DFT (PBEsol) run on AlN2Sc in P4/mmm, +2.4% uniaxial strain along [110] finished: lattice parameter along the a axis = 3.063 Å, c-axis lattice parameter = 4.285 Å, ρ_calc = 4.129 g/cm^3, mean nearest-neighbour distance = 2.135 Å, minimum distance from Al to its nearest neighbors = 2.135 Å, longest Al bond length in the first coordination shell = 2.197 Å
DFT (PBEsol) run on L10 PtZn finished: lattice parameter along the a axis = 2.838 Å, c-axis lattice parameter = 3.474 Å, ρ_calc = 15.46 g/cm^3, mean nearest-neighbour distance = 2.654 Å, minimum distance from Zn to its nearest neighbors = 2.654 Å, longest Zn bond length in the first coordination shell = 2.838 Å [expt.: a = 2.864, c = 3.51 Å (diffraction)]
DFT (PBEsol) run on epsilon-NTa in P-62m finished: lattice parameter along the a axis = 5.179 Å, c-axis lattice parameter = 2.896 Å, ρ_calc = 14.44 g/cm^3, mean nearest-neighbour distance = 2.076 Å, minimum distance from Ta to its nearest neighbors = 2.037 Å, longest Ta bond length in the first coordination shell = 2.153 Å [expt.: a = 5.191, c = 2.906 Å (ε, hexagonal), density = 13800 kg/m³ (ε, hexagonal)]
DFT (PBEsol) run on BGaPSb in P3m1, +3% biaxial strain in the (0001) plane finished: lattice parameter along the a axis = 3.849 Å, c-axis lattice parameter = 6.229 Å, ρ_calc = 4.848 g/cm^3, mean nearest-neighbour distance = 2.176 Å, minimum distance from B to its nearest neighbors = 1.991 Å, longest B bond length in the first coordination shell = 1.991 Å
DFT (PBEsol) run on InNaO2 in R-3m, +3.6% biaxial strain in the (0001) plane finished: lattice parameter along the a axis = 3.355 Å, c-axis lattice parameter = 16.02 Å, ρ_calc = 5.415 g/cm^3, mean nearest-neighbour distance = 2.299 Å, minimum distance from O to its nearest neighbors = 2.238 Å, longest O bond length in the first coordination shell = 2.481 Å [expt.: unstrained InNaO2 (CsCl2I type, R-3m): a = 3.235, c = 16.35 Å]
DFT (PBEsol) run on AuIn2 in Fm-3m finished: lattice parameter along the a axis = 6.536 Å, ρ_calc = 10.15 g/cm^3, mean nearest-neighbour distance = 2.830 Å [expt.: a = 6.519 Å (CaF2 type), density = 10.3 g/cm³]
DFT (PBEsol) run on CGeTi2 MAX phase in P63/mmc finished: lattice parameter along the a axis = 3.053 Å, c-axis lattice parameter = 12.88 Å, ρ_calc = 5.760 g/cm^3, mean nearest-neighbour distance = 2.258 Å, minimum distance from Ge to its nearest neighbors = 2.719 Å, longest Ge bond length in the first coordination shell = 3.053 Å [expt.: a = 3.078, c = 12.934 Å (298 K), density = 5.68 g/cm³ (theoretical density from lattice parameters)]
DFT (PBEsol) run on NaCl-type SSr, +2.4% uniaxial strain along [111] finished: lattice parameter along the a axis = 5.998 Å, ρ_calc = 3.686 g/cm^3, mean nearest-neighbour distance = 2.999 Å, minimum distance from Sr to its nearest neighbors = 2.999 Å, longest Sr bond length in the first coordination shell = 2.999 Å, mean transverse strain ε_trans = -0.666 % [expt.: unstrained SSr (B1, Fm-3m): a = 6.04 Å; unstrained SSr (cubic, Fm-3m): density = 3.7 g/cm³ (288 K)]
DFT (PBEsol) run on InNaSe2 in R-3m finished: lattice parameter along the a axis = 3.969 Å, c-axis lattice parameter = 20.86 Å, ρ_calc = 5.178 g/cm^3, mean nearest-neighbour distance = 2.821 Å, minimum distance from In to its nearest neighbors = 2.761 Å, longest In bond length in the first coordination shell = 2.761 Å [expt.: a = 3.972, c = 20.89 Å (CsCl2I type)]
rev-vdW-DF2 run on BN in P-6m2, at 6 GPa finished: lattice parameter along the a axis = 2.500 Å, c-axis lattice parameter = 5.904 Å, ρ_calc = 2.579 g/cm^3, mean nearest-neighbour distance = 1.443 Å, minimum distance from N to its nearest neighbors = 1.443 Å, longest N bond length in the first coordination shell = 1.443 Å [expt.: BN (zincblende, F-43m) at ambient pressure: density = 3.49 g/cm³ (ceramic, sintered compact); BN (α-BN, graphite type, P-6m2) at ambient pressure: a = 2.504, c = 6.674 Å]
DFT (PBEsol) run on Li2O in Fm-3m, at 4 GPa finished: lattice parameter along the a axis = 4.520 Å, ρ_calc = 2.150 g/cm^3, mean nearest-neighbour distance = 1.957 Å, minimum distance from Li to its nearest neighbors = 1.957 Å, longest Li bond length in the first coordination shell = 1.957 Å, volume strain εV = -4.258 % [expt.: Li2O (Fm-3m) at ambient pressure: density = 2.02 g/cm³; Li2O (cF12, Fm-3m) at ambient pressure: a = 4.63 Å]
DFT (PBEsol) run on KS2Y in R-3m finished: lattice parameter along the a axis = 3.995 Å, c-axis lattice parameter = 21.76 Å, ρ_calc = 3.183 g/cm^3, mean nearest-neighbour distance = 2.842 Å [expt.: a = 4.022, c = 21.85 Å (α-NaFeO2 type)]
DFT (PBEsol) run on rhombohedral Sb in R-3m, -1% biaxial strain in the (0001) plane finished: lattice parameter along the a axis = 4.279 Å, c-axis lattice parameter = 11.19 Å, ρ_calc = 6.835 g/cm^3, mean nearest-neighbour distance = 2.913 Å, minimum distance from Sb to its nearest neighbors = 2.913 Å, longest Sb bond length in the first coordination shell = 3.300 Å [expt.: unstrained Sb (R-3m): density = 6.691 g/cm³ (at STP); unstrained Sb (trigonal, R-3m): a = 4.307, c = 11.273 Å]
r2SCAN meta-GGA run on zinc-blende HgTe finished: lattice parameter along the a axis = 6.578 Å, ρ_calc = 7.659 g/cm^3, mean nearest-neighbour distance = 2.848 Å, minimum distance from Te to its nearest neighbors = 2.848 Å, longest Te bond length in the first coordination shell = 2.848 Å [expt.: a = 6.46 Å, density = 8.12 g/cm³ (zincblende, calculated from unit cell)]
DFT (PBEsol) run on cubic AsB in F-43m, at 12 GPa finished: lattice parameter along the a axis = 4.653 Å, ρ_calc = 5.653 g/cm^3, mean nearest-neighbour distance = 2.015 Å, minimum distance from As to its nearest neighbors = 2.015 Å, longest As bond length in the first coordination shell = 2.015 Å, volume strain εV = -7.106 % [expt.: AsB (zincblende, F-43m) at ambient pressure: a = 4.78 Å (298 K), density = 5.22 g/cm³ (300 K)]
DFT (PBEsol) run on Al2InN3 in I-4m2, -4.5% biaxial strain in the (001) plane finished: lattice parameter along the a axis = 3.088 Å, c-axis lattice parameter = 14.45 Å, ρ_calc = 5.081 g/cm^3, mean nearest-neighbour distance = 1.921 Å, minimum distance from N to its nearest neighbors = 1.879 Å, longest N bond length in the first coordination shell = 2.113 Å